* ThCr2Si2-type SrCo2P2 in I4/mmm, (101) surface, 3.5 Å film: DFT (PBE) (remark: doubtful: it includes the strain energy of another functional's geometry) surface energy 1.2 J/m²
* (110)-oriented chalcopyrite AgInSe2 surface, 4.4 Å film: DFT (PBE) calculated band gap 1.8 eV; vs measured: bulk AgInSe2 (I-42d): band gap = 1.2 eV
* (010)-oriented Si2CGe surface in #8, 8.6 Å film: DFT (PBEsol) DOS near EF (about ±0.2 eV) 0.148 states/eV per atom
* InGaAl2P4 in #8: HSE06@PBE calculated band gap 2.2 eV
* (100)-oriented Si3CGe2 surface in #44, 3.6 Å film: DFT (PBE) E_vac − E_VBM 4.9 eV
* Ge2Sb4SeTe7 in #1, Cd(Sb) (site 3 of 4), 1 in 8: r2SCAN+rVV10 calculated max. energy gap near EF 0.316 eV, calculated energy of the lowest unoccupied state relative to the highest occupied state 0.000 eV
* ZnTe in F-43m: DFT-LDA calculated max. energy gap near EF 1.302 eV, calculated energy of the lowest unoccupied state relative to the highest occupied state 1.302 eV; vs measured: band gap = 2.39 eV (2 K)
* Ga2Al3P4As in #8, neutral V(Ga) (site 1 of 2), 30-atom cell: WC (remark: doubtful: the moment doesn't fit the electron count, so bands are partly filled on this k-mesh) M_tot per cell 1.381 μB, maximum local spin moment 0.348 μB
* WNbO4 in P-6m2, Al substituting for Nb, 1 in 4: PBE+D3(BJ) DOS near EF (about ±0.4 eV) 0.169 states/eV per atom
* NbTiS4 in #187, neutral Ti(Nb), 24-atom cell: r2SCAN+D3(BJ) average displacement of first-nearest-neighbor atoms away from the defect site -0.025 Å, maximum host-atom displacement 0.076 Å
* Hf3TiCN3 in #99: DFT (PBE) elastic modulus C33 531.6 GPa, elastic modulus C44 147.3 GPa, VRH Poisson's ratio 0.223, longitudinal wave velocity of the polycrystalline aggregate 6.474 km s⁻¹, isotropic aggregate VS 3.865 km s⁻¹, Debye temperature from elastic constants 564.7 K
* In2PBr in #31: RPBE orientationally averaged effective hole mass (harmonic average) 0.421 m0
* ordered GaS0.5Se0.5, 2D form: DFT (PBE) average two-dimensional elastic modulus E2D 70.65 N/m
* (001)-oriented ordered Zr0.5Ti0.5O2 surface in #88, 5.2 Å film: DFT (PBE) electron affinity (EA) 4.2 eV
* Hf2Zr2WC5 in #166: r2SCAN meta-GGA (remark: doubtful: it includes the strain energy of another functional's geometry) formation energy from the elements -0.9 eV atom⁻¹
* CdTeMoO6 in #113: r2SCAN+D3(BJ)-ATM average volume per atom 14 Å³/atom; vs measured: volume = 14.05 Å³/atom (diffraction)
* zinc-blende Si0.5Ge0.5 in #216: DFT (PBEsol) Hill-averaged shear modulus GH 57.40 GPa, Hill Young's modulus EH 139.3 GPa, elastic modulus C11 137.6 GPa, elastic modulus C12 52.57 GPa, elastic modulus C44 70.20 GPa, VRH Poisson's ratio 0.213
* orthorhombic GeS: HSE06@PBE calculated band gap 1.7 eV; vs measured: band gap = 1.7 eV (approximate value)
* TiGeO4 in #65: DFT (PBEsol) (remark: doubtful) one-third of the trace of the high-frequency dielectric tensor 5.975
* HfTiSi4 in P21/m, neutral Hf vacancy, 24-atom cell: DFT (PBEsol) average displacement of first-nearest-neighbor atoms away from the defect site -0.114 Å, maximum host-atom displacement 0.184 Å
* CeSi in Pnma, (010) surface, 5.8 Å film: DFT (PBEsol) net spin moment 0.5 Bohr magnetons per atom
* SnGeSSe in #26: DFT (PBE) (remark: doubtful: it includes the strain energy of another functional's geometry) formation energy from the elements -0.3 eV atom⁻¹
* ordered Hf0.5Zr0.5O2, thin (010)-oriented layer, about 10 Å thick (on the ordered crystal's own axes), with Se for the outermost O: DFT (PBEsol) E_vac − E_VBM 6.4 eV
* HfNi2GaAs in I4mm: DFT (PBE) a-axis length 3.824 Å, lattice parameter c 10.19 Å, density 9.820 g/cm3, mean nearest-neighbour (NN) spacing 2.454 Å, shortest interatomic distance 2.331 Å